Computed values

compound & space group & theory & volume [Å³ per atom] & experiment \\
\hline
Li3BiSeI4 & P-3m1 & r²SCAN+D4 & 32.9 & - \\
Ba2Mo5O6N3 & P-4m2 & r2SCAN & 12.6 & - \\
Rh2HfIn & Fm-3m & r2SCAN & 16.6 & - \\
LaThI6 & I4/m & r²SCAN+rVV10 & 42.9 & - \\
NaLi2Sb & Fm-3m & r²SCANh & 19.6 & - \\
TlPdF3 & Pm-3m & HSE06 & 16.3 & - \\
ScCrH4 & P4/mmm & r2SCAN & 7.8 & - \\
BaIr2B2 & I4/mmm & PBE & 17.9 & - \\
Ta3RuC3 & P4/mmm & r2SCAN & 11.7 & - \\
Ba3P4 & Fdd2 & r2SCAN & 30.4 & volume 29.74 Å³/atom (diffraction) \\
TlAl3Te5 & Cm & r²SCAN+rVV10 & 34.2 & - \\
RbTlSe2 & R-3m & r²SCAN+rVV10 & 30.0 & - \\
Ta3VC4 & Pm-3m & r2SCAN & 10.8 & - \\
LiAlO2 & P41212 & r2SCAN & 10.4 & volume 10.43 Å³/atom (345 K, diffraction) \\
Ra2LaReO6 & Fm-3m & HSE06 & 16.3 & - \\
Rb2MnVO4 & I-4 & r2SCAN & 17.1 & - \\